{"compound": "trigonal selenium", "space_group": "P3₁21, trigonal", "measured": "volume 27.10 Å³/atom (diffraction)", "method": "r2SCAN+rVV10", "average volume per atom [Å^3/atom]": 26.9}
{"compound": "tetragonal Al₂Ru₄NbTi", "space_group": "P4/mmm, tetragonal", "method": "PBE", "average volume per atom [Å^3/atom]": 14.4}